Formula & Space group & Case & measured & Method & Remark & Result \\
\hline
rhombohedral PtCo$_{3}$Si$_{4}$ & R3 & - & - & PET-OMat-S (machine-learned potential) & - & isotropic shear modulus μ (Hill approximation) 75.52 GPa; Young's modulus E in the Hill approximation 202.0 GPa; C$_{11}$ 307.5 GPa; C$_{12}$ 154.3 GPa; C$_{13}$ 147.5 GPa; C$_{33}$ 348.9 GPa \\
rock-salt ZrN & Fm-3m & +3% biaxial strain in the (001) plane & - & RPBE & - & density of states within about 0.2 eV of the Fermi energy 0.362 states/eV per atom; mean Fermi velocity ⟨v$_{F}$⟩ 9.361 10⁵ m/s; E$_{strain}$ 34.72 meV atom⁻¹; average in-plane stress (tensile positive) 13.74 GPa \\
rhombohedral Rh$_{3}$Cu$_{3}$In$_{2}$ & R-3m & - & - & PBE & - & density ρ 9.988 g cm⁻³; mean NN distance 2.658 angstrom; a-axis length 4.435 angstrom; c 21.34 angstrom; mean bond length between the In site and its 14 nearest neighbours 2.879 angstrom \\
MgZnSn2O6 & R3 & - & - & PBE+D3(BJ) & - & electron effective mass m* 0.23 mₑ \\
tetragonal Pb$_{2}$ZnN$_{2}$ & I4/mmm & under 2.5 GPa pressure & - & PBEsol & doubtful & shortest Pb nearest-neighbour distance 2.294 angstrom; maximum first-shell bond length around lead 2.294 angstrom \\
VTaC2 & R-3m & - & - & PET-OMAD-S (machine-learned potential) & - & mean atomic volume 9.9 Å³ per atom \\
orthorhombic ordered AlSb$_{0.25}$As$_{0.75}$ & Pmm2 & - & - & PET-OMat-S (machine-learned potential) & - & bulk modulus K 62 GPa \\
Si6C5Ge & Pmm2 & - & - & r2SCAN & - & mean atomic volume 11.6 Å³ per atom \\
monoclinic ordered Sn$_{0.25}$Ge$_{0.25}$Si$_{0.5}$O$_{2}$ & Pm & -1% equibiaxial strain in (001) & - & rigid-ion Morse (force field) & - & mean atomic volume 9.4 Å³ per atom \\
orthorhombic Ti$_{2}$CrSi$_{6}$ & C222 & - & - & PBEsol & - & mean atomic volume 13.1 Å³ per atom \\
orthorhombic MnFePd$_{3}$Ni$_{3}$ & Pmm2 & ε_[001] = +0.8%, uniaxial & - & PET-OMat-S (machine-learned potential) & - & mean atomic volume 13.1 Å³ per atom \\
LiNiGa2 & Fm-3m & - & - & PBEsol & - & bulk modulus K 105 GPa \\
cubic CuCd$_{3}$ & Pm-3m & - & - & PBEsol & - & mean atomic volume 17.8 Å³ per atom \\
tetragonal HgAl$_{2}$Te$_{4}$ & I-4 & under 4 GPa pressure & - & PBE & - & electron effective mass m* 0.26 mₑ \\
tetragonal MnCoGa$_{2}$ & I4/mmm & -2.25% [001] uniaxial strain, lateral dimensions fixed & unstrained MnCoGa2 (Fm-3m): saturation moment per atom 0.335 μB (5 K, magnetometry) & PBEsol & - & magnetic moment 0.00 μB per atom \\
Mo4S3Se3Te2 & Pm & - & - & PBE+D3(BJ) & - & mean atomic volume 19.7 Å³ per atom \\